CdZnSe2 (R3m, no. 160)
functional: PBEsol
calculated E_g^dir: 0.628 eV
lab value: CdZnSe2 (alloy, F-43m): band gap = 2.1 eV (experimental value quoted from Adachi's 2009 compilation)

α-AlF3 (R-3c)
functional: AM05
calculated E_g^dir: 7.788 eV
lab value: band gap = 11.0 eV (approximate value)

HgCd2S3 (P63mc, no. 186), cell parameters taken from HgMg2S3
functional: HSE06@PBE
calculated E_g^dir: 1.420 eV

CsPbBr3 (Pnma, no. 62)
functional: HSE06@PBE
calculated E_g^dir: 3.681 eV

wurtzite GaAs, +3% (0001) biaxial strain, out-of-plane dimension fixed
functional: HSE06
calculated E_g^dir: 0.596 eV
lab value: unstrained GaAs (sphalerite, F-43m): band gap = 1.42 eV (298 K)

Cd4S3Se (P-43m), +2% uniaxial strain along [110]
functional: PBE
calculated E_g^dir: 0.806 eV

InSc3O6 (Cm), on the lattice of InGa3O6
functional: WC
calculated E_g^dir: 3.965 eV

beta-MoSi2 (P6222, no. 180)
functional: HSE06
calculated E_g^dir: 1.110 eV